At the the study of a defect (r2SCAN, against HSE06's band edges, with one trapped carrier's self-interaction removed) level, a Ga dopant on a Ge site in rutile germania [P42/mnm] shows an impurity formation energy for a Fermi level at the center of the band gap of 0.69 eV.

According to r²SCAN, cubic Fe1 Tc1 Ti2 [Fm-3m] has a net magnetic moment μ of 0.1 μB per atom.

According to r²SCAN, triclinic Ag2 Cs1 S1 Se3 V1 [P1] has an enthalpy of formation of -0.8 eV per atom.

At the r²SCAN level, orthorhombic Ba4 O1 Zn1 [Cmcm] shows a net magnetic moment μ of 0.0 μB per atom.

At the r²SCAN level, Ba24Bi15O60(NO4) [R3m] shows a mass per unit volume of 6.54 g/cm3, a decomposition energy (negative if stable) of 111 meV atom⁻¹ and a cohesive energy of the solid of 4.48 eV per atom.

At the r2SCAN+rVV10 level, orthorhombic Mg2 Te3 Zn1 [Imm2] shows a calculated electronic band gap of 2.5 eV.

At the HSE06 level, Li2ZrO3 [Fddd] shows a calculated lowest direct bandgap of 5.84 eV and a calculated E_gap with SO coupling of 5.84 eV. When Li2ZrO3 (C2/c) is measured, the smallest direct gap is 5.5 eV (powder, UV-vis diffuse reflectance).

According to HSE06, triclinic P8 Pb1 Pd4 [P-1] has a calculated lowest direct bandgap of 0.51 eV.

According to r2SCAN+rVV10, the (0001) face of hexagonal TlInSe2 (thallium indium diselenide) [P63/mmc] has an E_vac − E_VBM of 4.3 eV.

At the r²SCAN level, tetragonal Ca2 Ge4 Zr3 [P41212] shows a decomposition energy (negative if stable) of 48 meV atom⁻¹ and a DOS at EF of 0.52 per eV per atom.

At the r²SCAN level, trigonal Al1 Ge1 W1 (11-22) [P3212] shows a specific surface energy of 2.1 J m⁻².

At the r²SCAN level, Zn4Ga6O12S [I-43m] shows a bulk modulus B0 of 111 GPa.

At the r²SCAN level, the (0001) surface of Ti3H5O [P-3m1] shows a work function Φ of 4.8 eV.

At the r²SCAN level, rhombohedral CsSnF3 (cesium tin fluoride) [R3m] shows a high-frequency dielectric constant ε∞ (r2SCAN) of 2.69.

According to r²SCAN, rutile tin dioxide has a V/N of 12 Å3/atom. As measured, it has a volume of 11.92 Å³/atom (diffraction).

According to HSE06, trigonal S12 Se11 Sn2 W8 [P-3] has a calculated lowest direct bandgap of 1.20 eV.

According to r2SCAN+rVV10, cubic As32 Eu1 In30 Sn1 [P-43m] (remark: the magnetic order is undecided) has a net magnetic moment μ of 0.1 μB per atom.

At the r²SCAN level, monoclinic Ag1 Ce2 Ir1 [P21/m] shows a V/N of 25 Å3/atom.

According to r2SCAN+rVV10, orthorhombic As1 Cs2 In1 Te1 [Pbcm] has a ⟨γ⟩_Wulff of 0.28 J m⁻², a surface area fraction of the dominant form on the equilibrium crystal shape of 30 %, a Wulff shape flatness of 1.19, an elongation of the Wulff shape of 1.85, a Wulff crystal sphericity of 0.88 and a nanoparticle formation energy (size 5 nm) of -0.749 eV per atom.

According to r2SCAN+rVV10, orthorhombic Hg2 In1 Sr1 [Cmcm] has a shear modulus μ of 21 GPa and a Young's modulus of 55 GPa.

According to HSE06, tetragonal Mg6 Sb2 Te3 [I-4m2] has a calculated electronic band gap of 2.1 eV.

According to r²SCAN, orthorhombic Al1 K1 N3 Pa1 [Cmcm] has a mass per unit volume of 5.31 g/cm3, a decomposition energy (negative if stable) of 193 meV atom⁻¹ and a cohesive energy of the solid of 5.49 eV per atom.

According to r²SCAN, the (101) surface of V2Ru [I4/mmm] has a specific surface energy of 3.2 J m⁻².

At the r²SCAN level, monoclinic Cr20 K1 S32 [C2/m] shows an enthalpy of formation of -1.0 eV per atom.

At the r²SCAN level, a neutral N vacancy in tetragonal Mg1 N5 Zr4 [I4/m] shows a total magnetic moment change ΔM upon vacancy formation of 0.00 μ_B.

According to r2SCAN+rVV10, trigonal BiSe2 (bismuth diselenide) [P-3m1] has a V/N of 27 Å3/atom.

According to r²SCAN, monoclinic Ge1 O7 Zr3 (100) [C2/c] has an E_vac − E_VBM of 6.4 eV.

According to r2SCAN+rVV10, without spin-orbit coupling, averaged at 300 K, over all directions, rock-salt CsF [Fm-3m] has a mean hole effective mass mh* of 1.94 m0.

At the r²SCAN level, tetragonal Bi1 Br4 Fe1 [P4/nnc] shows a mass per unit volume of 4.74 g/cm3, a decomposition energy (negative if stable) of 43 meV atom⁻¹ and a cohesive energy of the solid of 2.74 eV per atom.

According to r²SCAN, Ti2AuN MAX phase (face: (0 0 1), rich: N) has an E_surf of the energetically preferred (001) termination in the N-rich limit of 1.26 J m⁻² and a work function of the most stable (001) termination in the N-rich limit of 4.23 eV.

According to r2SCAN+D4, orthorhombic Mo13 S25 [Pmma] has an enthalpy of formation of -0.9 eV per atom.

At the r²SCAN level, orthorhombic Bi6 Ca4 O13 [Amm2] shows an enthalpy of formation of -2.0 eV per atom.